Calculated properties

formula; space group; case; method; remark; result; measured
GaSc5AlN7; Cm; -; PET-OMat-S+D3(BJ) (machine-learned potential); -; softest optical mode frequency at q = 0 (negative if unstable) 115.8 cm-1; -
S (elemental sulfur); P3_221; -0.75% biaxial strain in the (0001) plane; r²SCAN+D4; -; mean atomic volume 24 A^3/atom; unstrained S (Fddd): volume = 25.78 Å³/atom (diffraction)
GeSiO4; Cc; +1.6% biaxial strain in the (001) plane; PBE0@PBE; -; theoretical bandgap 6.8 eV; -
AlB2-type hafnium diboride; -; +3% uniaxial strain along [0001]; r2SCAN meta-GGA; without LO-TO splitting; top zone-centre optical mode 835 cm-1; -
ordered Ge0.25Si0.75; Pmn2_1; +0.75% biaxial strain in the (001) plane; GFN1-xTB (tight binding); -; softest optical mode frequency at q = 0 (negative if unstable) 83.36 cm-1; -
Sn5Fe5Ti4Sc; R3m; -; DFT (PBE); -; enthalpy of formation -0.1 eV/atom; -
ordered InSb0.8As0.2; R3m; -; PBE+D3(BJ); -; theoretical bandgap 0.0 eV; -
InTl2Br3; Cmmm; -; DFT (PBEsol); -; enthalpy of formation -0.8 eV/atom; -